Within HSE, BaSrMgMoO6 (F-43m) is found to have a mean atomic volume of 12.7 Å³ per atom.

KIn4I5 (I4/m) was studied in r2SCAN+rVV10, where its mean atomic volume equals 41.3 Å³ per atom.

Within r²SCAN, orthorhombic MgCu₂SiS₂Se₂ (Fmm2, orthorhombic) is found to have a mean atomic volume of 20.2 Å³ per atom.

Within SevenNet-0 (machine-learned potential), rhombohedral Ga₄Al₃NP₆ (R3m, rhombohedral) is found to have a mean atomic volume of 19.4 Å³ per atom.

monoclinic TaWMo₂C₄ (P2/m, monoclinic) was studied in PET-OMat-S (machine-learned potential), where its mean atomic volume equals 10.6 Å³ per atom.

Experimentally, TiS2 (P-3m1) has a volume of 19.14 Å³/atom (diffraction). Within r2SCAN+D3(BJ)-ATM, 1T-titanium disulfide is found to have a mean atomic volume of 19.3 Å³ per atom.

rhombohedral Sr₆Ca₂N₄Se (R3m, rhombohedral) (+0.8% isotropic strain within the (0001) plane) was studied in PET-MAD-S 1.6 (machine-learned potential), where its mean atomic volume equals 26.8 Å³ per atom.

TaMn4Rh (F-43m) was studied in PET-OMat-S (machine-learned potential), where its mean atomic volume equals 12.5 Å³ per atom.

Within GGA-PBEsol, trigonal Sc₂HfIr₂ (P3̄m1, trigonal) (+1.5% uniaxial strain parallel to [112̄0]) is found to have a mean atomic volume of 19.4 Å³ per atom.

Within GGA-PBEsol, tetragonal GeNb₂GaSb₂ (P4̄m2, tetragonal) is found to have a mean atomic volume of 18.7 Å³ per atom.

Within r2SCAN+D3(BJ)-ATM, In4AsPSb2 (I-4) (+2% uniaxial strain along [001]) is found to have a mean atomic volume of 30.7 Å³ per atom.

orthorhombic K₂Na₂MgZn₃P₄ (Fmm2, orthorhombic) was studied in GGA-PBEsol, where its mean atomic volume equals 21.1 Å³ per atom.

Within r²SCAN, antiperovskite La3InO (Pm-3m) is found to have a mean atomic volume of 26.3 Å³ per atom.

zinc blende Sn₀.₅Ge₀.₅ (external pressure of 1.5 GPa) was studied in GFN1-xTB (tight binding), where its mean atomic volume equals 27.7 Å³ per atom.

Within mBEEF, tetragonal GaAlPBi (P4̄m2, tetragonal) is found to have a mean atomic volume of 25.7 Å³ per atom.

monoclinic La₄Ga₂Pb₃Ge₃ (C2, monoclinic) was studied in GGA-PBEsol, where its mean atomic volume equals 26.6 Å³ per atom.